Computed values

TiVO4 (Imm2) by HSEsol -> theoretical band gap 0.95 eV
V5Se4 (I4/m), (110) surface, 19.5 Å film by PBEsol -> theoretical band gap 0.00 eV
HfFeIrGa (F-43m), (110) surface, 8.7 Å film by HSE06 -> theoretical band gap 0.00 eV
CoAgAl2 (P-3m1), (10-10) face, 9.8 Å film by HSE06 -> theoretical band gap 0.00 eV
TaCrAlC (P-6m2), (11-20) face, 6.0 Å film by PBEsol -> theoretical band gap 0.00 eV
SrCuAs, thin film exposing the (11-20) face, about 8 Å thick (on the ordered crystal's own axes) by LDA -> theoretical band gap 0.28 eV
SrSn4 (Cmcm), (110) face, 9.1 Å film by PBEsol -> theoretical band gap 0.00 eV; vs expt.: bulk SrSn4 (Cmcm): band gap 0 eV (a metal, no gap)
Ta2VFe3 (P6_3/mmc), (10-10) face, 4.2 Å film by PBEsol+DMFT -> theoretical band gap 0.00 eV
FrNbF6 (R-3), (11-20) face, 8.1 Å film by HSE06 -> theoretical band gap 7.63 eV
PtCu2Al (I-4m2) by HISS -> theoretical band gap 0.00 eV
CuZn2Al, (100) film, about 9 Å thick (on the ordered crystal's own axes), with Ga for the outermost Al by PBEsol -> theoretical band gap 0.00 eV
MgNb2S4 (Pnnm), (100) face, 8.6 Å film by HSE06 -> theoretical band gap 0.00 eV